Q: What does r2SCAN give for tetragonal MnPd₁₅Sn₄ (111) in P4/mmm?
A: The specific surface energy is 1.5 J/m2.

Task: estimate the HSE06 result for hexagonal Rb₂KMg₃H₉ in P6₃/mmc.
Answer: computed E_gap 3.7 eV

In experiments on FeSi (P213), the formation enthalpy is -78.5 kJ/mol (at 298 K, by metal solution calorimetry).
Q: What does r2SCAN give for ε-FeSi?
A: The formation energy from the elements is -0.3 eV per atom.

Q: What does r2SCAN give for triclinic SrWN₃ (001) in P1?
A: The specific surface energy is 0.8 J/m2.

Task: estimate the r2SCAN+rVV10 result for Cd2Pb2As3P in C2.
Answer: crystal density 6.46 g/cm^3, signed distance to the hull of all other phases (positive above) 133 meV atom⁻¹, cohesive energy 2.71 eV per atom and N(EF) 0.00 per eV per atom

Q: What does r2SCAN+rVV10 give for tetragonal CuAlGeSe₄ in I-4?
A: The bulk modulus K is 49 GPa.

Task: estimate the r2SCAN result for hexagonal Ti₂AuN in P6₃/mmc.
Answer: bulk modulus K 190 GPa

Task: estimate the r2SCAN result for orthorhombic Sr₂Pd₃Si₅ in Ibam.
Answer: average volume per atom 18 Å3/atom

Q: What does r2SCAN+U give for triclinic LiFe₈O₁₂ in P1?
A: The modulus of rigidity is 71 GPa and the modulus of elasticity in tension is 187 GPa.

Task: estimate the r2SCAN+rVV10 result for hexagonal NaBeAs in P6₃/mmc.
Answer: formation energy from the elements -0.5 eV per atom

Q: What does HSE06 give for monoclinic In₂V₂O₇ in C2/m?
A: The maximum local magnetic moment is 0.76 μ_B and the Js is 0.16 T.

Q: What does r2SCAN give for kotoite-type Cd₃(BO₃)₂?
A: The modulus of rigidity is 42 GPa and the modulus of elasticity in tension is 113 GPa.

Q: What does r2SCAN+rVV10 give for monoclinic Sn₅Se₆ (001) in C2/m?
A: The specific surface energy is 0.2 J/m2.

Experimentally, Th2SbN2 (I4/mmm) has a volume of 22.25 Å³/atom (diffraction).
Task: estimate the the RPA on the volume (on r2SCAN's orbitals) result for tetragonal Th₂SbN₂ in I4/mmm.
Answer: V0 (RPA) 22.48 Å3/atom

Q: What does HSE06 give for monoclinic LaSiTe₃ in P2₁/c?
A: The computed E_gap is 2.0 eV.

Q: What does r2SCAN give for monoclinic HfGe₂O₆ in C2/c?
A: The average volume per atom is 14 Å3/atom.

Q: What does PBEsol+DMFT at 600 K give for rhombohedral Fe₃O₂(O₂)₃ in R-3m?
A: The proportion of states on the magnetic ions at that gap's poorer edge is 0.00 %.

Task: estimate the the RPA on formation and cohesion (on r2SCAN's orbitals) result for tetragonal Pd₈In in I4/mmm.
Answer: cohesive energy in the random-phase approximation 3.70 eV per atom

Q: What does DD-r2SCANH with spin-orbit coupling give for triclinic Rb₂SnO₂ in P-1?
A: The computed E_gap is 3.4 eV.

Task: estimate the r2SCAN result for orthorhombic HfFeAl (001) in Cmcm.
Answer: specific surface energy 2.1 J/m2

Q: What does r2SCAN give for Ti8O13 in R-3?
A: The crystal density is 4.08 g/cm^3, the signed distance to the hull of all other phases (positive above) is 28 meV atom⁻¹ and the cohesive energy is 6.72 eV per atom.

Task: estimate the PBE0 result for rhombohedral AgAlSiO₄ in R3c.
Answer: average volume per atom 18 Å3/atom

Q: What does diffusion Monte Carlo on cohesion (with LDA's fixed nodes) give for trigonal BaCa₂N₂ in P-3m1?
A: The DMC cohesive energy is 3.77 eV per atom.

Task: estimate the r2SCAN result for orthorhombic Zr₅Rh (110) in Cmcm.
Answer: electron work function 3.6 eV